First-principles data

At the PW91 level, the (010) surface plane of Cu<sub>2</sub>SnS<sub>3</sub> in Cc, no. 9 (11.6 Å thick) (remark: doubtful: it includes the strain energy of another functional's geometry) shows a surface energy of 0.47 J/m².

At the PW91 level, a neutral Ca-site vacancy in rock-salt CaTe (32 atoms/cell) shows a calculated widest gap near the Fermi level of 1.845 eV and a calculated gap between filled and empty levels of 0.000 eV. Measurements on undoped CaTe (Fm-3m) find an optical gap of 4.1 eV.

At the PW91 level, the (001) surface of FeSi-type OsSi in P213 (9.5 Å film) (remark: doubtful: it includes the strain energy of another functional's geometry) shows a surface energy of 2.59 J/m².

At the DFT-PBE level, a neutral N-site vacancy in Al<sub>2</sub>NP in R-3m, no. 166 (supercell size: 28 atoms, reference: pure elements) (remark: doubtful: it includes the strain energy of another functional's geometry) shows a formation energy of 3.59 eV.